DFT results

When Pb15Zr16WO48 (P1) is calculated with DFT (r2SCAN), the mean atomic volume is 15 Å3/atom.
Experimentally, RbAlF4 (Pmmn) has a volume of 13.51 Å³/atom (diffraction). When rubidium tetrafluoroaluminate (RbAlF4) (Pmmn, No. 59) is calculated with DFT (r2SCAN), the mean atomic volume is 14 Å3/atom.
When NbFeSi2 (Pbam) is calculated with DFT (r2SCAN), the mean atomic volume is 13 Å3/atom.
When YHf4N5 (I4/m, No. 87) is calculated with DFT (r2SCAN), the mean atomic volume is 12 Å3/atom.
When HgS2 (Pbca) is calculated with hybrid DFT (HSE06), the mean atomic volume is 26 Å3/atom.
When Hf2TaSi2 (P4/mbm, No. 127) is calculated with DFT (r2SCAN), the mean atomic volume is 17 Å3/atom.
We ran r²SCAN+rVV10 on LaIn3I6 (P21/c, No. 14) and found that its mean atomic volume is 42 Å3/atom.
Experimentally, Sr2CrO4 (Pna21) has a volume of 14.80 Å³/atom (diffraction). When β-Sr2CrO4 (Pna21, No. 33) is calculated with r²SCAN+U, the mean atomic volume is 15 Å3/atom.
When HfSe2S (P21/m) is calculated with r²SCAN+D4, the mean atomic volume is 23 Å3/atom.
When diphosphorus triselenide (P2Se3) (P21/c, No. 14) is calculated with r²SCAN+rVV10, the mean atomic volume is 25 Å3/atom.
When Ca6ZrO8 (Fm-3m, No. 225) is calculated with hybrid DFT (HSE06), the mean atomic volume is 15 Å3/atom.
When Cu64S (Fm-3m) (no spin) is calculated with DFT (r2SCAN), the mean atomic volume is 12 Å3/atom.
Experimentally, MoO3 (P21/c) has a volume of 13.18 Å³/atom (diffraction). When beta′-MoO3 (P21/c) is calculated with r²SCAN+U+rVV10, the mean atomic volume is 13 Å3/atom.
When Ta3Te2 (I4/mmm, No. 139) is calculated with vdW-DF3-opt2, the mean atomic volume is 22 Å3/atom.
We ran DFT (r2SCAN) on La2C2Se (C2/c, No. 15) and found that its mean atomic volume is 22 Å3/atom.
When Ta2Cu (I4/mcm) is calculated with DFT (PBEsol), the mean atomic volume is 16 Å3/atom.
When IrCd (Pm-3m) is calculated with DFT (r2SCAN), the mean atomic volume is 16 Å3/atom.
Experiment gives Ca2Pt3O8 (R-3m) a volume of 13.13 Å³/atom (diffraction). When Ca2Pt3O8 (R-3m, No. 166) is calculated with hybrid DFT (HSE06), the mean atomic volume is 13 Å3/atom.
We ran DFT (r2SCAN) on NiAl15Ge16O48 (C2) and found that its mean atomic volume is 12 Å3/atom.
We ran DFT (PBEsol) on La3Ru8B6 (Fmmm, No. 69) and found that its mean atomic volume is 14 Å3/atom.
We ran DFT (r2SCAN) on CaPdBi2 (P4/nmm) and found that its mean atomic volume is 26 Å3/atom.
When HfCuGe2 (P4/nmm, No. 129) is calculated with r²SCAN+rVV10, the mean atomic volume is 16 Å3/atom.
We ran r²SCAN+U on LiCr3O8 (Pnnm, No. 58) and found that its mean atomic volume is 12 Å3/atom.
When HgPdP2O7 (C2/c) is calculated with DFT (r2SCAN), the mean atomic volume is 14 Å3/atom.
We ran rev-vdW-DF2 on ordered In0.5Ga0.5Se (P3m1, No. 156) and found that its mean atomic volume is 32 Å3/atom.
When Ga2GeS (I-42d) is calculated with r²SCAN+rVV10, the mean atomic volume is 22 Å3/atom.
Experimentally, Cd3As2 (I41/acd) has a volume of 25.36 Å³/atom (100 K, diffraction). When cadmium arsenide (Cd3As2) (Ia-3, No. 206) is calculated with r²SCAN+rVV10, the mean atomic volume is 26 Å3/atom.
We ran hybrid DFT (HSE06) on CuAu-ordered GaSb0.5As0.5 (P-4m2, No. 115) and found that its mean atomic volume is 26 Å3/atom.
When Ti4CuAg (P4/mmm) is calculated with revTPSS, the mean atomic volume is 16 Å3/atom.
When Y5Pt2Bi (I4/mcm, No. 140) is calculated with DFT (r2SCAN), the mean atomic volume is 26 Å3/atom.
When YNi5Si3 (Pnma, No. 62) is calculated with DFT (r2SCAN), the mean atomic volume is 13 Å3/atom.
We ran DFT (r2SCAN) on LaFe2Si2 (I4/mmm, No. 139) and found that its mean atomic volume is 17 Å3/atom.